Computed values

Calculations on C on O's site in alpha-quartz SiO2 (space group P3221) (net spin 1 μB at charge +1 and 2 μB at charge 0, in a metastable form at charge +1) with DD-r2SCAN (remark: one charge is never the lowest (negative U); such values missed their lab check) yield a lattice relaxation energy in charge state +1, starting from the relaxed structure of charge state 0 of 1.24 eV, a HR factor, q = +1, starting at the q = 0 geometry of 25, an energy of the effective phonon mode at charge +1, 1D configuration coordinate for the +1/0 transition of 40 meV, a lattice relaxation energy in charge state 0, starting from the relaxed structure of charge state +1 of 1.36 eV, a HR factor, q = 0, starting at the q = +1 geometry of 25 and an energy of the effective phonon mode at charge 0, 1D configuration coordinate for the +1/0 transition of 46 meV.
Calculations on interstitial H in the near-interface region of a pseudomorphic Al0.25Ga0.75As/GaAs(001) heterostructure (5.6 Å into the Al0.25Ga0.75As from interface 1, bonded to 1 As + 1 Ga at charge +1, bonded to 1 Al at charge -1) with HSE06 (remark: one site in one model; a metastable level; this method missed its lab check; includes rebonding) yield a ΔQ (0/-1) of 9.2 amu^½ Å.
With ωB97M-V//r2SCAN+rVV10, we obtain for the reaction Zr(OiPr)* + F* + iPrOH(g) → Zr(OiPr)2* + HF(g) at a top Zr atom (originally bonded to 6 F) on β-ZrF4 (100) surface (1.54 nm² cell) (remark: not checked against measurements; a state may be metastable) a reaction energy for uptake of the ligand of 0.13 eV.
With PBEsol, we obtain for polar orthorhombic (Pca21) Hf0.75Zr0.25O2 with uncompensated vacancies on 4.69% of the O sites (stress-free, one quasi-random Hf24Zr8O61 cell, uniform polarization reversal through the tetragonal structure) (remark: the same calculation in r2SCAN+rVV10 missed its lab check; real films switch at far lower fields) an intrinsic coercive field from the maximum slope of the switching path, forward of 13.2 MV/cm and an intrinsic coercive field from the maximum slope of the switching path, backward of 13.9 MV/cm.
With TASK, we obtain for interstitial C near the interfaces of SiO2 on 4H-SiC(0001) and (000-1) (6.1 Å into the 4H-SiC from interface 2, the C face, (000-1), of 4H-SiC against SiO2, bonded to 1 C + 2 Si at charge +2, bonded to 4 Si at charge -2) (remark: one site in one model; a lower state of another sort isn't counted; the defect moves or rebonds away from this site; the same calculation in HSE06 missed its lab check) a 0/-1 CTL referenced to the 4H-SiC VBM of 2.38 eV and a -1/-2 CTL referenced to the 4H-SiC VBM of 2.31 eV.
With r2SCAN, we obtain for Ge on Ti's site in amorphous Ti42C17N41 (mean over sites) (remark: not checked against measurements; a learned potential made the glass) a substitutional formation energy referenced to bulk Ge and bulk Ti of 4.77 eV.
With harmonic transition-state theory on rev-vdW-DF2, we obtain for the reaction Ir(MeCp)(chd)* + O* → Ir(cyclo[CH2CHCHCHCHCH])(MeCp)* + OH* on Ir(111) precovered with 5.0 O per nm² (1.61 nm² cell, chd: 1,3-cyclohexadiene) (remark: this method missed its lab check on clean surfaces' barriers; may be too fast, as any rise to the separated fragments isn't counted) a common logarithm of the rate constant of the forward reaction in s⁻¹ per site, at 200 °C and unit coverages of 2.4, a common logarithm of the rate constant of the forward reaction in s⁻¹ per site, at 300 °C and unit coverages of 4.4 and a common logarithm of the rate constant of the forward reaction in s⁻¹ per site, at 400 °C and unit coverages of 5.8.
Calculations on the reaction CH3C(O)2CHC(CH3)O* → CH3C(CH)O* + CH3C(O)O* on Cu(111) with harmonic transition-state theory on optB88-vdW//rev-vdW-DF2 (remark: the same calculation in rev-vdW-DF2 missed its lab check on barriers) yield a log10 of the rate constant of the forward reaction in s⁻¹ at 200 °C of 8.8, a log10 of the rate constant of the forward reaction in s⁻¹ at 300 °C of 9.6, a log10 of the rate constant of the forward reaction in s⁻¹ at 400 °C of 10.2 and a log₁₀(k_−1/s⁻¹), reverse step, per site with θ = 1 for each reacting adsorbate, T = 300 °C of 0.3.
Calculations on titanium monosilicide (TiSi) (space group Pnma) (0.2 at.% excess Si) with PBEsol + dilute-defect thermodynamics (remark: the same calculation in r2SCAN missed its lab check on diffusion in compounds; a lower path may exist) yield an effective activation energy for diffusion along a via the Si antisite-vacancy pair at 300 °C (formation + migration) of 3.85 eV and an effective activation energy for diffusion along a via the Ti antisite-vacancy pair at 300 °C (formation + migration) of 12.90 eV.
With optB88-vdW//r2SCAN+rVV10, we obtain for the reaction Ru(EtCp)2 → C14H17Ru* + H* (by C-H scission, on the surface's metal atoms; Ru(EtCp)2 = bis(ethylcyclopentadienyl)ruthenium) at a full inhibitor layer of hexanethiol (bound by HexSH → C6H13S* + ½ H2; 5.6 per nm²), less one molecule per cell, on bare (100) face of TiN (1.78 nm² cell) (remark: not checked against measurements; from a constrained structure, not a true saddle) a TS energy relative to separated reactants of 2.48 eV, an activation energy E_a referenced to the adsorbed state of 3.37 eV and a change in transition-state energy on inhibition, inhibited minus uninhibited, most favourable site on each surface of 2.27 eV.
With scalar-relativistic Hartree-Fock, we obtain for an isolated pair of neutral He atoms (lowest electronic state found, relative to the separate atoms) (remark: the same calculation in r2SCAN missed its lab check on noble gases' repulsion below 80 eV) a two-body interaction energy at 0.25 Å separation of 87.60 eV, a two-body interaction energy at 0.3 Å separation of 64.86 eV, a two-body interaction energy at 0.35 Å separation of 50.74 eV, a two-body interaction energy at 0.4 Å separation of 41.41 eV, a two-body interaction energy at 0.45 Å separation of 34.14 eV and a two-body interaction energy at 0.5 Å separation of 28.20 eV.
Calculations on the (5 -1 1) free surface of nickel monoaluminide (NiAl) (space group Pm-3m) (unreconstructed, vicinal to Al-ended (100), second lowest-energy edge termination in PBEsol at midway chemical potentials, whose least coordinated atom is Al with 6 neighbours, stoichiometric) with LDA on rescaled PBEsol geometries (remark: not checked against measurements) yield a work function of 4.11 eV.
Calculations on the reaction BH2* → BH* + H* (decomposition of an adsorbed fragment; the group's H moves to a surface Si atom that is three or more bonds from its site, and its B atom bonds to a surface Si atom that is two bonds from its site) at neighbouring atoms of two dimers in one row (Si-BH2 and Si-H) on clean Si(001)-(2×1) apart from the reaction site (2.36 nm² cell) with transition-state theory on RPBE//r2SCAN+rVV10 (remark: r2SCAN+rVV10 missed its lab check on barriers; a state with two lone dangling bonds may have a lower, spin-polarized form; the reference surface isn't in its lowest form; the surface rearranged as it relaxed) yield a log10(k/s⁻¹) at 400 °C of 3.5, a log10(k/s⁻¹) at 600 °C of 5.7, a log10(k/s⁻¹) at 800 °C of 7.1 and a log10(k/s⁻¹) at 1000 °C of 8.1.
Calculations on an O atom (bonded to 4 Zn; 3.12 Å from the defect) at an O vacancy holding one H (charge +1; as H on metal; the missing O was bonded to 4 Zn; nearest metals Zn at 1.9 Å, Zn at 2.0 Å, Zn at 2.0 Å, Zn at 2.8 Å and Zn at 3.1 Å) in a-In-Zn-O (cation ratio In:Zn = 1:5) with r2SCAN (remark: not checked against measurements; a learned potential made the glass; without the cell's charged background, about 0.2 eV higher per unit of positive charge; with the core hole its sign may differ) yield an O 1s XPS binding energy shift (initial-state approximation) referenced to the mean of all O sites in the defect-free film of 0.24 eV and an initial-state O 1s core-level binding energy shift relative to the same atom in the defect-free structure of -0.05 eV.
With scalar-relativistic CCSD(T), we obtain for the isolated neutral Rb–Sr diatomic system (lowest electronic state found, head-on collision, by centre-of-mass energy) (remark: not checked against measurements) an internuclear separation at closest approach for E = 1000 eV of 0.633 Å.
With r2SCAN, we obtain for a defect pair of Ca at the Hf position and N at the O position in monoclinic hafnium(IV) oxide (charge +1, at a 3-fold site of O, C1 symmetry) a bond length r(N–O) in the defect centre of 1.267 Å and a net integrated spin magnetization of 2 μ_B.
Calculations on Si at the Be position in wurtzite beryllium monoxide with HSE06 (remark: not converged with the cell's size; the host's gap may be too narrow) yield a (-4/-2) thermodynamic transition level above the valence band edge of 8.42 eV and a (-4/-2) thermodynamic transition level below the conduction band edge of 1.15 eV.
With r2SCAN+rVV10, we obtain for the 8-formula-unit SrTiO3 perovskite supercell with 2 La substituted for Sr and 2 Sc for Ti (one quasi-random cell, stress-free, space group Cc, pseudocubic axes a ≤ b ≤ c) (remark: not checked against measurements) an a-axis length of 3.938 Å, a lattice constant b of 3.938 Å, a unit-cell dimension c of 3.942 Å, a V_f.u. of 61.14 Å^3, a ⟨B–X–B⟩ angle (B = octahedral cation, X = bridging anion) of 164.3 degrees and a maximum absolute deviation of the lattice angles α, β, γ from 90° of 0.1 degrees.
Calculations on the aqueous cleavage of the Si-O bond of Si(OH)3-OH by two HF (3 further explicit waters, etchant at 1 mol/L, its parts already together, associative path) with ωB97M-V/C-PCM//B3LYP-D4 (remark: this method missed its lab check) yield a free energy of the pre-reaction complex with respect to the isolated reactants at 25 °C of 31.1 kJ/mol, a G(TS1) − G(separated reactants) for Si–F bond formation with H transfer at 25 °C of 62.6 kJ/mol, a free-energy difference at 25 °C (first intermediate, an adduct, minus separated reactants) of 36.3 kJ/mol, a G_rel of the 2nd TS (3 H transfers, T = 25 °C, zero at isolated reactants) of 43.0 kJ/mol, a ΔG(IM2) relative to isolated reactants (adduct, T = 25 °C) of 21.2 kJ/mol and a free energy at 25 °C of the third activated complex (cleavage of the Si-O bond) with the separated reactants taken as zero of 26.6 kJ/mol.
With LAK on r2SCAN geometries, we obtain for an O atom (bonded to 1 Ga and 3 Zn; 3.02 Å from the defect) at interstitial H (charge -1; as H on metal; nearest metals Zn at 1.6 Å, Zn at 1.6 Å, In at 2.7 Å, Zn at 3.1 Å and Zn at 3.2 Å) in a-InGaZnO (In:Ga:Zn = 1:3:6) (remark: such values missed their lab check; a learned potential made the glass; usually not the lowest form at this charge; includes a lasting rearrangement of the glass) a ¹⁷O QCC (C_Q) of 3.07 MHz.
Calculations on the aqueous reaction H3PO4 + In(OH)2(OIn(OH)2(H2O))(H2O) → P(O)(OH)2(OIn(OH)2(H2O)) + In(OH)3(H2O) (undissociated molecules at 1 mol/L in pure water, no explicit solvent) with ωB97M-V/C-PCM//B3LYP-D4 (remark: checked against only a few measurements) yield a ΔG of reaction (25 °C) of 2.3 kJ/mol.
With transition-state theory with Eckart tunneling on ωB97M-V//ωB97X-D3(BJ), we obtain for the gas-phase reaction Ru(chd)(CO)2 + Si(OH)(CH3)(OSiH3)2 → RuH(OSi(CH3)(OSiH3)2)(chd)(CO)2 (second reactant: a molecular model of a silanol beside a methyl; surface modeled: a low-k organosilicate; chd: 1,3-cyclohexadiene) (remark: not checked against measurements; part of the path wasn't followed, so the barrier may be higher) a log10 k at 100 °C (high-pressure limit, k in cm³ molecule⁻¹ s⁻¹) of -25.6, a log10 k at 200 °C (high-pressure limit, k in cm³ molecule⁻¹ s⁻¹) of -23.9, a log10 k at 300 °C (high-pressure limit, k in cm³ molecule⁻¹ s⁻¹) of -22.8 and a log10 k at 400 °C (high-pressure limit, k in cm³ molecule⁻¹ s⁻¹) of -22.0.
With B3LYP-D4/C-PCM, we obtain for the aqueous cleavage of the Si-O bond of Si(OH)2-O in the ring Si(OH)2O(SiH2O) (a cluster model of strained SiO2) by water (helped by H3PO4) (3 further explicit waters, etchant at 1 mol/L, associative path) (remark: this method missed its lab check) a Gibbs free energy increase at 25 °C between the two points that define the ωB97M-V barrier of 25.9 kJ/mol.
With G0W0@PBEsol on r2SCAN+rVV10 geometries, we obtain for anatase (titanium(IV) oxide) (remark: not checked against measurements) a theoretical bandgap energy of 3.91 eV. Experimentally, it has a band gap of 3.2 eV (anatase).